First-principles data

* Mg2AsBr in R3m, at 2 GPa: GGA-PBEsol average volume per atom 26.5 Å3/atom
* TlI in Fm-3m: DFT-LDA average volume per atom 39.2 Å3/atom; vs experimental value: TlI (Pm-3m): volume 36.99 Å³/atom (diffraction)
* In$_5$AlSb$_6$ in #8: SevenNet-0 (machine-learned potential) average volume per atom 35.4 Å3/atom
* As in #221: PET-OMat-S (machine-learned potential) average volume per atom 20.4 Å3/atom; vs experimental value: As (R-3m): volume 21.30 Å³/atom (4 K, diffraction)
* Zn2SiGeAs4 in Pc: MACE-MPA-0 (machine-learned potential) average volume per atom 23.0 Å3/atom
* AlB$_2$P$_3$ in #156: PET-MAD-S 1.6 (machine-learned potential) average volume per atom 14.3 Å3/atom
* AgCu$_4$NiSn$_2$ in #6: r2SCAN meta-GGA average volume per atom 14.6 Å3/atom
* LiBiO$_2$ in #166: r2SCAN+SOC average volume per atom 13.4 Å3/atom; vs experimental value: LiBiO2 (Ibam): volume 14.51 Å³/atom (diffraction)
* Ag3Cu3Sn2 in Pmm2: PET-MAD-S 1.6 (machine-learned potential) average volume per atom 16.5 Å3/atom
* K$_2$TiF$_6$ in #164: GGA-PBEsol average volume per atom 14.6 Å3/atom; vs experimental value: volume 14.63 Å³/atom (diffraction)
* In4NAs3 in R3m: GGA-PBE average volume per atom 26.0 Å3/atom
* CdIn$_2$Se$_2$Te$_2$ in #5, +1.5% uniaxial strain along [100]: GGA-PBE average volume per atom 33.8 Å3/atom
* PAsO4 in Pnma, -0.8% biaxial strain in the (001) plane: PBE+D3(BJ) average volume per atom 12.9 Å3/atom; vs experimental value: unstrained PAsO4 (Pnma): volume 12.71 Å³/atom (diffraction)
* ZrWO$_5$ in #107: PET-MAD-S 1.6 (machine-learned potential) average volume per atom 19.4 Å3/atom
* NbP in I41md, -3% biaxial strain in the (110) plane: AM05 average volume per atom 14.8 Å3/atom
* GeSi$_2$ in #119, +2% uniaxial strain along [001]: PET-OMAD-S (machine-learned potential) average volume per atom 21.0 Å3/atom
* IrPtGeSi in #31: GGA-PBE average volume per atom 15.6 Å3/atom
* AuPdSn$_2$ in #156: PET-OMat-S (machine-learned potential) average volume per atom 22.2 Å3/atom
* ZnPtO3 in Cmcm, at 4 GPa: revPBE average volume per atom 10.6 Å3/atom
* monoclinic NaOH in #11, -1.5% uniaxial strain along [010]: r2SCAN meta-GGA average volume per atom 10.3 Å3/atom; vs experimental value: unstrained NaOH (P21/m): volume 10.98 Å³/atom (diffraction)
* Ga2PAs in Cm, -0.8% uniaxial strain along [001]: MACE-MPA-0 (machine-learned potential) average volume per atom 22.2 Å3/atom
* ordered MnGa$_{0.75}$Al$_{0.25}$ in #47: RPBE average volume per atom 13.9 Å3/atom
* FeCoNi$_2$ in #25: GGA-PBEsol average volume per atom 10.6 Å3/atom
* FeCl$_2$ in #136, -1.6% biaxial strain in the (001) plane: GGA-PBE (remark: not the ground state) average volume per atom 20.7 Å3/atom; vs experimental value: unstrained FeCl2 (R-3m): volume 21.91 Å³/atom (diffraction)